Ba5AuZn4 (P4/mmm) was studied in WC, where its volume per atom equals 29.8 Å3/atom. Within HSEsol, magnesium thioaluminate (MgAl2S4) (R-3m) is found to have a conduction-band effective mass of 0.44 m_e. Within HSE06, 2H-WS2 (P63/mmc) is found to have a theoretical min. direct gap of 2.241 eV. In the lab, it shows a smallest direct gap of 1.97 eV (spectroscopic ellipsometry). In3N2Sb (P31m) was studied in PBEsol, where its ΔEf equals 0.24 eV atom⁻¹. SrIn2CdCl6 (R3) (on the lattice of CaIn2CdCl6) was studied in PBEsol, where its bulk elastic modulus equals 28 GPa. Within LDA, CsBiSSe (R3m) (-0.8% biaxial strain in the (0001) plane) is found to have a conduction-band effective mass of 0.19 m_e. CsRbAgBi (P2_1/m) was studied in PBEsol (remark: doubtful), where its harmonic mean of the directional hole effective masses equals 2.590 m_e. Co2Ru2Ni3 (R3m) was studied in r²SCAN, where its density of states within about 0.2 eV of the Fermi energy equals 1.216 states/eV per atom, its spin polarization around the Fermi energy equals -45.40 % and its largest single-site spin moment (m_max) equals 1.946 Bohr magnetons. CuAgAsO3 (Pc) was studied in HSE06, where its ΔEf equals -0.70 eV atom⁻¹. HfTiGa4Al6 (I-42m) was studied in PBEsol+DMFT, where its theoretical bandgap energy equals 0.00 eV. Ti2WPt3 (P3m1) was studied in MACE-MPA-0 (machine-learned potential), where its volume per atom equals 15.8 Å3/atom. BaAgAsO4 (P-42c) was studied in SevenNet-0+D3(BJ) (machine-learned potential), where its volume per atom equals 21.9 Å3/atom. Within GLLB-SC, NaMg2AlSeS3 (Cm) is found to have a conduction-band effective mass of 0.31 m_e. PbMgS2 (P3m1) (at 4 GPa) was studied in optB86b-vdW, where its theoretical min. direct gap equals 1.231 eV. CuCr5Se8 (F-43m) was studied in PBEsol, where its density of states within about 0.4 eV of the Fermi energy equals 0.304 states/eV per atom, its spin polarization around the Fermi energy equals 92.19 % and its largest single-site spin moment (m_max) equals 3.096 Bohr magnetons. HfCoPdIn (P-43m) was studied in BEEF-vdW, where its theoretical bandgap energy equals 0.00 eV.